crystal, space group, system, theory, remark, result, measured
hexagonal SnRuMg2, "P63/mmc, hexagonal", at the lattice parameters of Mg2RuGa, vdW-DF-cx, -, average DOS within approximately ±0.2 eV of the Fermi level 0.560 states/eV per atom, -
cubic trichromium silicide, "Fm-3m, cubic", at the lattice parameters of Co3Si, r2SCAN+rVV10, doubtful, total magnetic moment per atom 0.51 Bohr magnetons per atom, -
zinc-blende beryllium sulfide, "F-43m, cubic", "biaxial ε_∥ = +1%, (111) plane", DD-r2SCANH, -, calculated band gap 4.66 eV, unstrained BeS (F-43m): band gap 5.5 eV
cubic Sn2Pd, "Fm-3m, cubic", "ε = +3% along [001], all other strain components zero", HSE06 hybrid DFT, -, calculated band gap 0.00 eV, "unstrained Sn2Pd (phase not stated): band gap 0 eV (a metal, no gap)"
cubic Cu4PdZr, "F-43m, cubic", -, PET-OMat-S (machine-learned potential), without LO-TO splitting, highest optical phonon frequency at Γ 331 cm⁻¹, -
tetragonal CuCaSb, "P4/nmm, tetragonal", -, r2SCAN meta-GGA, -, average DOS within approximately ±0.4 eV of the Fermi level 0.121 states/eV per atom; highest Γ-point phonon frequency of the simulation cell 199.3 cm⁻¹, -
hexagonal BiCaBaH, "P-6m2, hexagonal", -, DFT-LDA, -, volume per atom 27.3 Å^3/atom, -
tetragonal Sn2MnCr3, "P4mm, tetragonal", -, vdW-DF2, -, lowest zone-centre optic mode frequency (negative when imaginary) 82.91 cm⁻¹, -
L21 InPd2Mn, -, under 10 GPa, PET-OMat-S (machine-learned potential), without LO-TO splitting, highest optical phonon frequency at Γ 205 cm⁻¹, -
tetragonal Co3SiAl2, "P4/mmm, tetragonal", -, r2SCAN+SOC, -, average DOS within approximately ±0.2 eV of the Fermi level 0.324 states/eV per atom; largest single-site spin moment (m_max) 0.664 Bohr magnetons; maximum magnitude of the site-projected orbital moment 0.013 Bohr magnetons, -
stishovite (SiO2), P42/mnm, -, DFT (PBEsol), -, volume per atom 7.9 Å^3/atom, volume 7.75 Å³/atom (diffraction)
tetragonal Al4CuRh2, "P4/mmm, tetragonal", -, DFT (PBEsol), -, lowest zone-centre optic mode frequency (negative when imaginary) 109.2 cm⁻¹; phonon-induced electrical resistivity parallel to the basal plane at room temperature 12.88 μΩ·cm; phonon-limited resistivity along the c axis at room temperature 15.51 μΩ·cm; λ_ep 0.540; electron mean free path (EMFP) at room temperature 7.154 nm, -
cubic GaY3O, "Pm-3m, cubic", -, r2SCAN meta-GGA, -, ΔH_f -1.55 eV/atom, -
rhombohedral SnGe4Se4Te, "R3m, rhombohedral", -, HSE06 hybrid DFT, -, calculated smallest direct gap 0.631 eV, -
orthorhombic Cu4AuLi5, "Cmmm, orthorhombic", -, HSE06 hybrid DFT, -, lowest zone-centre optic mode frequency (negative when imaginary) 51.36 cm⁻¹, -
TiNi2Pb, Fm-3m, -, DFT (PBEsol), -, calculated band gap 0.00 eV, -